Simulation summary

Calculations on C4H12Cu3Mo2N2O10 in P-1 with r2SCAN+U+rVV10 yield a largest spin moment within a sphere of 0.66 μB.
Calculations on CuLaO3 in R-3c, No. 167 with r2SCAN yield a mean electron mass of 1.30 m_e.
With r2SCAN+rVV10, we obtain for C5H5N6NaO in P21/c a volume of 10 Å³/atom. When it is measured, the volume is 10.43 Å³/atom (100 K, diffraction).
With r2SCAN, we obtain for Al2InZr2 in P4/mbm, No. 127 a field gradient Vzz (Zr) of -7.02 ×10²¹ V/m², a field gradient's asymmetry (Zr) of 0.95, a quadrupole coupling size (Zr) of 29.9 MHz, a highest NQR line (Zr) of 7.96 MHz, a field gradient Vzz (In) of 0.27 ×10²¹ V/m² and a field gradient's asymmetry (In) of 0.00.
Calculations on PbTlCsS2 in C2/m, No. 12 with r2SCAN+rVV10 yield a volume of 34 Å³/atom.
With r2SCAN+rVV10, we obtain for Sr2SeS in P4/nmm, No. 129 a mean Bader basin volume (Sr) of 19.2 Å³, a mean Bader basin volume (Se) of 39.9 Å³ and a mean Bader basin volume (S) of 37.0 Å³.
With HSE06, we obtain for HoTl3Sb2Se6 in C2/m, No. 12 (remark: 4f levels left out) a calculated least direct gap of 1.28 eV, a calculated band gap with spin-orbit coupling of 0.91 eV and a calculated least direct gap with spin-orbit coupling of 1.13 eV.
With r2SCAN, we obtain for YMg2Zn4 in Immm an elastic constant (C44) of 40.4 GPa, an elastic constant (C55) of 12.0 GPa and an elastic constant (C66) of 33.4 GPa.